Compound	Space group	Case	measured	Functional	Remark	Result
ordered GaSe0.5S0.5	Pm, #6	sheet, 1-layer	-	rVV10	-	energy of cleavage 0.31 J/m²
Al4SnSiTe2	I-4	-	-	r²SCAN	-	bulk modulus B_0 52 GPa
Nb2CN	P6_3/mmc, #194	(11-20) surface, 6.2 Å thick	-	r²SCAN+SOC	-	DOS within ~0.2 eV of E_F 0.374 states/eV per atom
strontium oxychloride (Sr4OCl6)	P6_3mc, #186	neutral helium interstitial defect, 44-atom supercell, referenced to the pure elements	-	GGA-PBEsol	-	formation energy 0.15 eV
CaZr2TeO8	Cmmm, #65	substitutional barium impurity at the calcium site, 1 out of 4	-	HSE	-	calculated largest eigenvalue gap in the neighborhood of the Fermi level 3.867 eV; calculated HOMO-LUMO energy gap ΔE_HL 3.867 eV
8H-silicon carbide	-	substitutional indium impurity at the silicon site (site 3 of 4), doped with 12.5% indium	undoped SiC (8-layer polytype, P63mc): band gap = 2.8 eV (optical)	r²SCAN0	doubtful: a missing or small moment may come from starting with too little spin, or none	calculated largest eigenvalue gap in the neighborhood of the Fermi level 0.602 eV; net magnetic moment of the simulation cell (spin only) 0.000 μB; largest local magnetic moment (spin contribution) 0.000 μB
wolframite-type ScTaO4	P2/c	-	-	r²SCAN	-	calculated direct band gap 4.668 eV
Sc4MgZnGa2	P4/mmm, #123	-	-	WC	-	DOS within ~0.4 eV of E_F 0.687 states/eV per atom
CdHg4STe4	Imm2	(100) surface, 4.5 Å film	-	r²SCAN	-	E_surf 0.15 J/m²
K2SiF2Br2Cl2	Fmmm, #69	-	-	MVS	doubtful	harmonic average of the effective mass of holes over crystal directions 1.426 m0
TaMo4Si3	C2/c, #15	neutral vacancy on the silicon sublattice (next to 8 Mo and 2 Si), 32-atom supercell, referenced to the pure elements	-	PET-OMat-S (machine-learned potential)	-	formation energy 2.48 eV
V2TaNb2C5	C2/m, #12	(100) surface, 13.3 Å thick	-	r²SCAN	-	DOS within ~0.2 eV of E_F 0.345 states/eV per atom
Zr4GaC	P4/mcc	-	-	MACE-MPA-0 (machine-learned potential)	-	cell volume per atom 17.8 A^3/atom
Ru2Co	P-6m2, #187	(11-20) surface, 6.6 Å thick	-	r²SCAN	-	DOS within ~0.2 eV of E_F 1.038 states/eV per atom; DOS spin polarization near E_F 1.86 %; largest local magnetic moment (spin contribution) 2.133 μB
Ba2NiOsO6	Fm-3m, #225	substitutional rubidium impurity at the barium site, 1 out of 8	-	HSE	-	net magnetic moment of the simulation cell (spin only) 15 μB; largest local magnetic moment (spin contribution) 1.768 μB
ordered CdS0.25Se0.75	Pm, #6	neutral interstitial cadmium, simulation box of 32 atoms	-	GGA-PBEsol	doubtful	net magnetic moment of the simulation cell (spin only) 0.132 μB; largest local magnetic moment (spin contribution) 0.035 μB